| Crystal | Space group | System | Method | Remark | Result | experiment |
|---|---|---|---|---|---|---|
| layered perovskite Ca3Ti2O7 | - | - | DFT (r2SCAN) | - | lattice thermal conductivity along the a axis at 300 K from the Boltzmann transport equation with r2SCAN 3.32 W/(m K); κL along b at 300 K (r2SCAN, phonon BTE) 3.56 W/(m K); κph ∥ c (300 K, BTE, r2SCAN) 3.62 W/(m K); cutoff MFP giving half of the total lattice thermal conductivity at 300 K by the BTE with the r2SCAN meta-GGA 16.7 nm; mean κ_lat at 300 K with no phonon–isotope scattering (r2SCAN phonon BTE) 3.51 W/(m K); 4-phonon to total scattering rate ratio for heat-carrying modes (phonon BTE, r2SCAN, 300 K) 8.8 % | - |
| layered lithium cobalt oxide | - | - | r2SCAN+U | - | calculated bandgap energy 2.9 eV | - |
| BaLaCuTe3 | Pnma | (101) surface | r2SCAN+rVV10 | - | ionisation energy 4.8 eV | - |
| Fe8Si | I4/mmm, #139 | - | DFT (r2SCAN) | - | G-modulus 34 GPa; Young's modulus of elasticity 95 GPa | - |
| gaspéite (nickel carbonate) | - | - | B3LYP | - | calculated smallest direct gap 5.19 eV; D_calc 4.25 g/cm³; energy above the convex hull of competing phases -104 meV atom⁻¹ | density = 4.3886 g/cm³ (X-ray density) |
| AgZn2AlTe4 | I-42m, #121 | - | HSE06+D3 | - | calculated bandgap energy 2.2 eV | - |
| NaInSi2O6 clinopyroxene | - | - | hybrid DFT (HSE06) | - | calculated bandgap energy 5.6 eV | - |
| ScV2O6 | Cm, #8 | - | r2SCAN+U | the magnetic order is undecided | largest atomic magnetic moment 0.69 μ_B; spontaneous magnetization 0.10 T; E(lowest non-FM order) − E(FM) 0.0 meV per magnetic atom | - |
| SrGa4O7 | C2/c | - | r2SCANh | - | high-frequency relative permittivity 2.99; lowest optical phonon frequency at Γ 76 cm^-1; highest Γ-point phonon frequency including LO–TO splitting 870 cm^-1 | - |
| C49 TiSi2 | Cmcm | (101) surface | DFT (r2SCAN) | - | vacuum work function 4.2 eV | TiSi2 (Fddd): work function = 3.95 eV |
| ordered Mg0.5Hg0.5SnP2 | I-4, #82 | temperature: 300, mass of: Hg, mass: 24.3 | Boltzmann equation in r2SCAN+rVV10, with Hg's mass set to 24.3 | - | coherence fraction κC/(κP + κC) at 300 K from r2SCAN BTE calculations with one element's mass modified 1.06 %; Γ_4ph/Γ_total of heat-carrying phonons at 300 K (r2SCAN, BTE, mass of one element changed) 16.4 %; κ-weighted median phonon MFP at 300 K with mass substitution on one element (Boltzmann transport, r2SCAN meta-GGA) 194.0 nm; κL along a at 300 K (BTE, r2SCAN, one element's mass modified) 11.10 W/(m K); r2SCAN lattice thermal conductivity κ_lat in the b direction at 300 K from the Boltzmann transport equation with one element's mass altered 11.10 W/(m K); c-axis lattice thermal conductivity at 300 K from the Boltzmann transport equation in r2SCAN with the atomic mass of one element altered 11.33 W/(m K) | - |
| ZnMnTi2O6 | R3, #146 | start: HSE06 | G₀W₀@HSE06 | - | Eg (G0W0/HSE06) 4.11 eV; G0W0/HSE06 lowest spin-allowed direct bandgap 4.11 eV; energy separation between spin-up and spin-down conduction band minima from one-shot GW on HSE06 0.00 eV; exchange splitting of the valence band maximum from G0W0 on top of HSE06 0.00 eV | - |
| Nb2VC2 (101) | C2/m, #12 | - | DFT (r2SCAN) | - | vacuum work function 3.6 eV | - |
| ZrCu2Si2 | I4/mmm, #139 | temperature: 300 | self-consistent phonons (a learned potential corrected by r2SCAN, on DFT's structure as the potential relaxed it when warm) | - | static ω_min in the supercell (SCPH, r2SCAN-corrected ML potential, T = 300 K) 57 cm^-1; static frequency of the softest cell-doubling mode at 300 K (SCPH, r2SCAN-corrected potential) 97 cm^-1; static frequency of the lowest Γ-point optical phonon at 300 K from SCPH with an r2SCAN-corrected potential 148 cm^-1; σ^A (300 K, SCPH, r²SCAN-corrected MLIP, incl. zero-point motion) 0.19; SCPH atomic volume at 300 K using an r2SCAN-corrected potential 14.42 Å^3/atom; F_vib(300 K, SCPH, r2SCAN-corrected MLIP) 4.6 meV atom⁻¹ | - |
| NaInP2Se6 | Fdd2, #43 | wavelength: 213, thickness: 1000, diameter: 30, bias: 2, gap: HSE06, bands: semilocal | HSE06, with r2SCAN's spin-orbit correction | - | calculated photodiode band gap 2.44 eV | - |
| Ca2HfO4 | C2/m, #12 | - | DFT (r2SCAN) | - | high-frequency dielectric constant ε∞ (r2SCAN) 3.38 | - |
| ordered CuIn0.5Al0.5S2 | I-4, #82 | - | r2SCAN+rVV10 | - | mean atomic volume 20 Å^3/atom | - |
| Ca3Fe2Zr2SiO12 | I4_1/acd, #142 | - | HSE06, on the structure from r2SCAN, of the electrons alone, at long wavelengths | - | birefringence 0.008; RI 1.940 | - |
| tolovkite (IrSbS) | - | (100) surface | r2SCAN+rVV10 | - | ionisation energy 5.2 eV | - |
| TlPbCuAs2S5 | P-1, #2 | - | r2SCAN+rVV10 | - | formation enthalpy -0.4 eV per atom | - |
| ullmannite-type IrSbSe | P213 | - | Boltzmann equation in the hybrid HSE06 | - | coherence (tunnelling) conductivity normalised to total κL at 300 K (HSE06 + BTE) 0.40 %; anisotropy factor κ_lat(max)/κ_lat(min) at T = 300 K from the BTE with the HSE06 hybrid functional 1.00; HSE06 Boltzmann-transport lattice thermal conductivity κl along the poorest-conducting direction at 300 K 21.21 W/(m K); average phonon broadening relative to mode frequency at 300 K from the BTE with the HSE06 hybrid functional 0.21 %; average lattice thermal conductivity at 300 K (HSE06) 21.21 W/(m K) | - |
| Ca5VN5 | Pbcm, #57 | - | DFT (r2SCAN) | - | mean atomic volume 15 Å^3/atom | volume = 15.46 Å³/atom (295 K, diffraction) |
| Zr2TcRu | Fm-3m, #225 | - | DFT (r2SCAN) | - | line resistivity at 8 nm linewidth and 300 K (square cross-section, r2SCAN) 17.3 uOhm cm | - |
| Sc5Te4 | I4/m, #87 | - | r2SCAN+rVV10 | the magnetic order is undecided | net magnetic moment μ 0.5 μ_B/atom | - |